DFT results

A neutral Zn vacancy (4-fold site) in SrZn3Ga (space group I4mm) (25-atom cell, from the pure elements) was studied in PBEsol, where its energy of formation equals 0.94 eV.
Ta incorporated on the Ti sublattice (Ta_Ti) in γ-TiCu (space group P4/nmm) (1 in 16) was studied in r2SCAN+rVV10, where its ΔE_sub equals 0.32 eV.
Within HSE06, NaLuSeS (space group P2/m) is found to have a density of 5.476 g cm⁻³, a mean distance to the closest neighbouring atom of 2.787 angstrom, an average nearest-neighbor distance around Se (CN = 6) of 2.864 angstrom and an average nearest-neighbor distance around S (CN = 6) of 2.870 angstrom.
SrRh6Ge3Si (space group P-6m2) was studied in HSE06, where its electronic DOS in a window of about ±0.4 eV centered on the Fermi energy equals 0.288 states/eV per atom.
Within LDA, the neutral Ge self-interstitial (Ge_i) in ordered Sn0.375Ge0.25Si0.375 (space group P3m1) (32-atom cell, from the pure elements) (remark: doubtful) is found to have an energy of formation of 2.73 eV.
Within r2SCAN, Cu2ZnSnS4 (space group C2) is found to have a calculated E_g of 0.51 eV.
Within HISS, a (101) film of Pt4Ag (about 10 Å thick ({531} on the underlying cubic axes), with Rh for the outermost Pt) (remark: doubtful) is found to have a magnetic moment per atom of 0.53 μB per atom.
Within r2SCAN, a (11-20) film of ScInAl (about 14 Å thick) is found to have a work function φ of 4.29 eV.
Within r2SCAN, the Sc3GaO(110) surface (space group Cmcm) (6.4 Å film) is found to have a work function φ of 3.15 eV.
Within PBEsol, the MnGeO3(001) surface (space group C2/c) (5.2 Å film) (remark: not the ground state) is found to have a conduction band minimum below the vacuum level of 3.96 eV.
Within HSE06, Cl substituting for O (site 2 of 2) in ReO2F3 (space group P21/c) (1 in 16) is found to have a calculated energy separation between the highest filled and lowest empty states of 2.621 eV and a cell spin magnetic moment of 1 Bohr magnetons.
YInGaN3 (space group P2_1) was studied in PET-OMat-S+D3(BJ) (machine-learned potential), where its lowest q = 0 optical phonon frequency ν_opt (minus sign if imaginary) equals 98.22 cm^-1.
Within HISS, the (11-20) surface of MgCd3STe3 (space group R3m) (6.7 Å film) is found to have an ionization potential (IP) of 6.27 eV.
A substitutional iridium impurity at the bismuth site (site 2 of 2) in GeBi4Te7 (space group P-3m1, No. 164) (on 1 of 12 sublattice sites) was studied in HSE06, where its calculated largest E_g near the Fermi energy equals 0.916 eV and its calculated energy separation between the highest filled and lowest empty states equals 0.916 eV. In experiments on undoped GeBi4Te7 (P-3m1), the band gap is 0.21 eV (electrical resistivity).
Within MS-B86bl, 3C-SrIrO3 is found to have a calculated E_g of 0.00 eV. In the lab, it shows a band gap of 0 eV (a metal, no gap).
Within WC, the Au2SnBi(001) surface (space group Pmmn) (7.8 Å film) is found to have an electronic DOS in a window of about ±0.2 eV centered on the Fermi energy of 0.468 states/eV per atom.
the Mn6Co5Ge(010) surface (space group Cmmm) (18.1 Å film) was studied in PET-OMat-S (machine-learned potential), where its surface energy equals 2.34 J m⁻².
A neutral Zr vacancy defect (Vac_Zr) in ZrNiInSe3 (space group Cmcm) (36-atom cell) was studied in r2SCAN+rVV10, where its electronic DOS in a window of about ±0.4 eV centered on the Fermi energy equals 0.574 states/eV per atom.
Within HSE06, a neutral O vacancy defect (Va_O) (site 4 of 4) in ZnV2O4 (space group R3m) (28-atom cell, from the pure elements) (remark: doubtful: it includes the strain energy of another functional's geometry) is found to have an energy of formation of 4.87 eV.
O substituting for N in Sr2RhPtN (space group P4/mmm) (25% O) was studied in PBEsol, where its electronic DOS in a window of about ±0.4 eV centered on the Fermi energy equals 0.369 states/eV per atom.
BaPdAg2Ga4 (space group R-3m) was studied in r2SCAN, where its E_f equals -0.31 eV atom⁻¹.
Within r2SCAN, Pd3AgCu3AuIn4 (space group P3m1) is found to have an E_f of -0.21 eV atom⁻¹.
Within HISS, Si substituting for Sn in ZnSnSb2 (space group I-42d) (1 in 8) is found to have a calculated largest E_g near the Fermi energy of 0.815 eV and a calculated energy separation between the highest filled and lowest empty states of 0.815 eV. When undoped ZnSnSb2 (chalcopyrite, I-42d) is measured, the band gap is 0.4 eV (298 K).
A neutral Zn vacancy in ZnAs2 (space group I4122) (24-atom cell, As-rich) was studied in r2SCAN, where its energy of formation equals 1.74 eV.